DFT results

Q: What does GGA-PBEsol give for Ac6CoPd2 in P-62m?
A: The formation energy from the elements is -0.26 eV per atom.

Task: estimate the GGA-PBE result for hcp Co in No. 194.
Answer: V/N 10.9 Å³/atom
As measured, it has a volume of 11.08 Å³/atom (diffraction).

Task: estimate the r2SCAN with independent particles and HSE06's gap result for CaSc2O4 in No. 63 (gap: HSE06, wavelength: 589, thickness: 500).
Answer: difference in optical absorption threshold between polarizations 0.53 eV, absorption coefficient at 589 nm 0.00 per μm, high-frequency dielectric constant ε∞ in the independent-particle approximation 3.89 and constringence 39.4

Q: What does r2SCAN meta-GGA give for ordered Cs0.75Na0.25Au in No. 59?
A: The density is 6.32 g/cm^3, the energy relative to competing phases is 103 meV/atom and the atomization energy per atom is 2.36 eV per atom.

Task: estimate the r2SCAN meta-GGA result for Ni3Fe2GeO8 in No. 160.
Answer: density 5.74 g/cm^3, energy relative to competing phases 10 meV/atom and atomization energy per atom 5.09 eV per atom

Task: estimate the r2SCANh result for NaBaLa3O6 in No. 167.
Answer: magnetization M 0.00 μB/atom

Task: estimate the r2SCAN meta-GGA result for PtRh2O4 in P2/m.
Answer: V/N 11.7 Å³/atom

Q: What does r2SCAN meta-GGA give for PtI3Cl in No. 9?
A: The V/N is 37.0 Å³/atom.

Q: What does r2SCAN meta-GGA give for Nd3Ru4Os2P6 in No. 139?
A: The V/N is 16.6 Å³/atom.

Q: What does r2SCAN+rVV10 give for BiCdO2Cl in I4mm?
A: The V/N is 17.6 Å³/atom.
In experiments on BiCdO2Cl (P21/m), the volume is 18.65 Å³/atom (293 K, diffraction).

Q: What does HSE06 hybrid DFT give for SnSi2O5 in No. 15?
A: The calculated direct gap Eg^dir is 4.66 eV.

Task: estimate the GGA-PBE result for rutile-type WO2 (non-spin-polarized).
Answer: calculated band gap 0.00 eV

Q: What does r2SCAN+rVV10 give for HfMoI7 in No. 12?
A: The density is 5.63 g/cm^3, the energy relative to competing phases is 7 meV/atom and the atomization energy per atom is 3.27 eV per atom.

Q: What does r2SCAN meta-GGA give for Pd3Cd in No. 139 (non-spin-polarized)?
A: The formation energy from the elements is -0.30 eV per atom.

Q: What does r2SCAN meta-GGA give for Rb2TaBr6Cl in No. 227?
A: The density is 3.92 g/cm^3, the energy relative to competing phases is 30 meV/atom and the atomization energy per atom is 3.36 eV per atom.

Task: estimate the r2SCANh result for K3Li(NO3)4 in No. 160 (non-spin-polarized).
Answer: density 2.06 g/cm^3

Task: estimate the r2SCAN meta-GGA result for AgCd2GaTe4 in No. 121.
Answer: formation energy from the elements -0.45 eV per atom

Task: estimate the r2SCAN meta-GGA result for CeFe4Pd11 in No. 12.
Answer: V/N 15.1 Å³/atom

Task: estimate the r2SCAN meta-GGA result for Rb5NaSe3 in No. 38.
Answer: ε_elec from r2SCAN 3.59

Task: estimate the GGA-PBE result for Ta3Ni4Be2Si2 in No. 71.
Answer: density 10.27 g/cm^3, atomization energy per atom 5.90 eV per atom and N(EF) 0.54 per eV per atom

Task: estimate the r2SCAN+rVV10 result for CsSbSe2 in No. 14.
Answer: calculated band gap 1.54 eV

Q: What does r2SCAN+U give for NiTcF6 in No. 163?
A: The magnetization M is 0.12 μB/atom.

Task: estimate the r2SCAN meta-GGA result for Y3NiAl5 in No. 189.
Answer: magnetization M 0.00 μB/atom

Task: estimate the r2SCAN meta-GGA result for cubic perovskite BaGeO3 in Pm-3m.
Answer: formation energy from the elements -2.31 eV per atom

Task: estimate the r2SCAN meta-GGA result for LaMn4Sb12 in Im-3.
Answer: site magnetic moment (max.) 3.50 μB, magnetic polarization J 0.00 T, Fermi-level spin polarization magnitude 0.0 % and energy gain of the FM state over the most stable alternative spin configuration -35 meV per magnetic atom

Q: What does r2SCAN meta-GGA give for MnIrPtZn in No. 99?
A: The V/N is 14.0 Å³/atom.

Task: estimate the r2SCAN meta-GGA result for EuBe2P2 in No. 164.
Answer: elastic shear modulus 60 GPa and Young's modulus of elasticity 145 GPa

Task: estimate the r2SCAN+rVV10 result for elpasolite Cs2NaUCl6 (remark: the magnetic order is undecided).
Answer: site magnetic moment (max.) 2.68 μB, magnetic polarization J 0.11 T and energy gain of the FM state over the most stable alternative spin configuration 0.0 meV per magnetic atom

Task: estimate the r2SCANh result for Li5Mn3O8 in P1.
Answer: r²SCANh bandgap Eg 1.62 eV and offset of the lowest direct bandgap above the fundamental bandgap with the r2SCANh hybrid functional 0.21 eV

Task: estimate the r2SCAN meta-GGA result for Sr4FeSe5 in No. 129.
Answer: density 4.49 g/cm^3, energy relative to competing phases 61 meV/atom and atomization energy per atom 4.37 eV per atom

Task: estimate the r2SCAN+rVV10 result for AuS2I in No. 12.
Answer: magnetization M 0.00 μB/atom

Q: What does HSE06 hybrid DFT give for RuPI in P213?
A: The calculated band gap is 0.79 eV.